Computed values

- AlO3Y (No. 62): r²SCAN0 cell volume per atom 10 Å3/atom [lab value: AlO3Y (P63/mmc): volume = 12.34 Å³/atom (diffraction)]
- orthorhombic Al2O12W3: r²SCANh E_form -2.6 eV atom⁻¹
- C2NiY (No. 38): RPBE E_form -0.3 eV atom⁻¹
- elpasolite AgCl6Cs2Sb: BEEF-vdW lattice parameter a 10.991 angstrom [lab value: a = 10.701 Å (powder X-ray diffraction)]
- scheelite-type BaWO4 (I41/a): PBE0 maximum phonon frequency at Γ with the non-analytical term correction 959 cm-1
- Hg3K2S8Sn2 (No. 41): vdW-DF2 cell volume per atom 31 Å3/atom [lab value: volume = 27.20 Å³/atom (293 K, diffraction)]
- hexagonal CrH: revPBE+D3 K_0 274 GPa [lab value: bulk modulus = 248 GPa (298 K, DAC XRD compression)]
- 2H-MoSe2, structure from r2SCAN with the rVV10 vdW correction: G₀W₀@PBE theoretical bandgap 1.2 eV [lab value: band gap = 1.06 eV (single crystal, indirect, photocurrent spectroscopy)]
- AsISe (No. 14): HSE06 (remark: it relaxed far from the starting structure) theoretical bandgap 2.5 eV
- Br2Ti (No. 164): BLYP (remark: it relaxed far from the starting structure) theoretical minimum direct band gap 0.43 eV
- La2MgO6Ti (No. 14): revPBE low-frequency dielectric constant 40 [lab value: static permittivity = 29 (ceramic, microwave frequency)]
- perovskite FeO3Y: r²SCAN+D3 theoretical minimum direct band gap 1.65 eV [lab value: band gap = 2.6 eV (n-type electrode)]
- B1 AgF: r²SCAN0 maximum phonon frequency at Γ with the non-analytical term correction 314 cm-1, ω_LO(q → 0) 314 cm-1 [lab value: zone-centre LO phonon = 9.6 THz, or 320 cm⁻¹ (NaCl structure)]
- GeIr (No. 62): r²SCAN+rVV10 E_form -0.3 eV atom⁻¹ [lab value: formation enthalpy = -66.21 kJ/mol, or -0.3431 eV/atom (direct synthesis calorimetry)]
- antifluorite Li2Se (No. 225): PBE0 theoretical minimum direct band gap 5.08 eV
- CuGeLa3Se7 (No. 173): revPBE lattice parameter a 10.891 angstrom, cell length c 6.279 angstrom [lab value: a = 10.62 Å (hexagonal)]